{"formula": "SrZn2Si2", "sg": "Imm2", "xc": "PBEsol", "energy of formation [eV/atom]": -0.29}
{"formula": "ordered Ge0.5Sn0.5S2", "sg": "#82", "xc": "r2SCAN", "energy of formation [eV/atom]": -0.42}
{"formula": "Ru6ZrSrSi4", "sg": "#191", "xc": "SevenNet-0 (machine-learned potential)", "energy of formation [eV/atom]": -0.52}
{"formula": "WNbSe4", "sg": "#187", "xc": "rVV10", "energy of formation [eV/atom]": -0.62}
{"formula": "SnSi5Ge6", "sg": "#156", "xc": "PBEsol", "energy of formation [eV/atom]": 0.06}
{"formula": "GaInAsP", "sg": "#31", "xc": "PET-OMat-S (machine-learned potential)", "energy of formation [eV/atom]": -0.29}
{"formula": "GaPd2Sb", "sg": "#31", "xc": "PBE", "remark": "doubtful: it includes the strain energy of another functional's geometry", "energy of formation [eV/atom]": -0.50}
{"formula": "beta-Si3N4", "sg": "P63/m", "xc": "LDA", "energy of formation [eV/atom]": -1.47, "expt.": "formation enthalpy = -828 kJ/mol (powder, 298.15 K, fluorine combustion calorimetry)"}
{"formula": "Sc4Y3N7", "sg": "#12", "case": "C2/m order with 43% unlike pairs", "xc": "PBE", "energy of formation [eV/atom]": -1.79}
{"formula": "GaSb (gallium antimonide)", "xc": "PW91", "energy of formation [eV/atom]": -0.18, "expt.": "formation enthalpy = -41.9 kJ/mol"}
{"formula": "CuAu-I-type GaSb0.5As0.5", "xc": "LDA", "energy of formation [eV/atom]": -0.20}
{"formula": "SiO2 (silica)", "sg": "#1", "xc": "PBE", "energy of formation [eV/atom]": -2.67, "expt.": "SiO2 (α-quartz, P3121): formation enthalpy = -910.4 kJ/mol (single crystal, 298 K)"}